{"formula": "Cs2Ba2Ca3H8S2", "sg": "I4/mmm, tetragonal", "xc": "DFT-r2SCAN", "density ρ [g/cm3]": 3.35, "ΔE vs. competing phases [meV per atom]": 16, "cohesive energy of the solid [eV/atom]": 3.11}
{"formula": "Nb2O3", "sg": "C2/c, monoclinic", "xc": "DFT-r2SCAN", "density ρ [g/cm3]": 6.69, "cohesive energy of the solid [eV/atom]": 6.68, "DOS at the Fermi level [per eV per atom]": 0.37}
{"formula": "Zn2HfO4", "sg": "R-3, rhombohedral", "xc": "DFT-HSE06", "cell volume per atom [A^3/atom]": 13.4}
{"formula": "K2Br", "sg": "P63/mmc, hexagonal", "case": "orbitals: Br K", "xc": "r2SCAN+rVV10", "monolayer ionization potential [eV]": 2.96, "vacuum level offset ΔE_vac between the two sides of an isolated layer [eV]": 0.00, "calculated band gap increase from bulk to freestanding monolayer [eV]": 0.00, "areal magnetization of an isolated monolayer [μB per nm²]": 0, "exfoliation energy [meV Å⁻²]": 30.2}
{"formula": "Zn3(BO3)2", "sg": "Pnnm, orthorhombic", "xc": "DFT-r2SCAN", "density ρ [g/cm3]": 5.00, "ΔE vs. competing phases [meV per atom]": 63, "cohesive energy of the solid [eV/atom]": 5.12}
{"formula": "Hf2GeSiO8", "sg": "C2/m, monoclinic", "xc": "DFT-r2SCAN", "bulk modulus [GPa]": 228}
{"formula": "Cd2TeS", "sg": "R3m, rhombohedral", "xc": "r2SCAN+rVV10", "formation energy per atom [eV/atom]": -0.60}
{"formula": "Na5PS4Br2", "sg": "Amm2, orthorhombic", "xc": "r2SCAN+rVV10", "formation energy per atom [eV/atom]": -1.25}
{"formula": "CdZn2F6", "sg": "P42/mnm, tetragonal", "xc": "DD-RSH-CAM with spin-orbit coupling", "calculated excess of the smallest direct bandgap over the fundamental bandgap at the DD-RSH-CAM level [eV]": 0.14}
{"formula": "Ba2WO5", "sg": "Pnma, orthorhombic", "xc": "DFT-HSE06", "calculated Eg^dir [eV]": 4.32, "measured": "band gap = 3.9 eV (powder, UV-vis diffuse reflectance)"}
{"formula": "Sc2ReSi2", "sg": "Immm, orthorhombic", "xc": "DFT-r2SCAN", "average vacancy-set energy [eV]": 2.61}
{"formula": "MgPtAl2O6", "sg": "P-1, triclinic", "xc": "DFT-r2SCAN", "formation energy per atom [eV/atom]": -2.41}
{"formula": "Sr2NiO4", "sg": "Pnma", "case": "(210) surface", "xc": "DFT-r2SCAN", "surface energy γ [J m⁻²]": 0.67}
{"formula": "Ta2VIr2PtAl2Sb", "sg": "I-4m2, tetragonal", "xc": "DFT-r2SCAN", "density ρ [g/cm3]": 11.79, "cohesive energy of the solid [eV/atom]": 6.23}
{"formula": "LiGaAl2O2N2", "sg": "P21, monoclinic", "xc": "a calculation of effective masses (r2SCAN on HSE06's structure, without spin-orbit coupling)", "m*_DOS,e [mₑ]": 0.36, "m*_DOS,h [mₑ]": 2.48, "avg. mh* [mₑ]": 1.19, "smallest vertical gap to the next band up among states near the conduction band edge [eV]": 1.55, "effective electron mass mn* in the direction of lowest mass [mₑ]": 0.34, "maximum directional electron effective mass [mₑ]": 0.40}
{"formula": "HfSn2S6", "sg": "P-31m, trigonal", "xc": "DFT-r2SCAN", "ε∞ (r2SCAN)": 7.12}
{"formula": "NaLiBaGeO4", "sg": "I-4, tetragonal", "xc": "r2SCAN, for its lowest face", "E_surf [J m⁻²]": 0.67, "ionization potential of the surface [eV]": 4.85}
{"formula": "Cs4Fe5Ge7O24", "sg": "P-1, triclinic", "xc": "r2SCAN+U", "formation energy per atom [eV/atom]": -1.85}
{"formula": "Cu2MgAl3PS5", "sg": "R3m, rhombohedral", "xc": "DFT-r2SCAN", "net magnetization [μB per atom]": 0.00}
{"formula": "Ag4Co3ReTe16", "sg": "P-1, triclinic", "xc": "r2SCAN+rVV10", "bulk modulus [GPa]": 63}
{"formula": "Ti3O5(OH)2", "sg": "Cm, monoclinic", "case": "(100) face", "xc": "DFT-r2SCAN", "surface energy γ [J m⁻²]": 0.30}
{"formula": "KGe2N3", "sg": "Cmc21, orthorhombic", "xc": "DFT-r2SCAN", "net magnetization [μB per atom]": 0.00}
{"formula": "Mo8Si15Sb", "sg": "P4mm, tetragonal", "xc": "DFT-r2SCAN", "cell volume per atom [A^3/atom]": 13.8}
{"formula": "AgInGeS4", "sg": "I-4, tetragonal", "case": "(001) face", "xc": "DFT-r2SCAN", "remark": "may be polar", "surface energy γ [J m⁻²]": 0.55}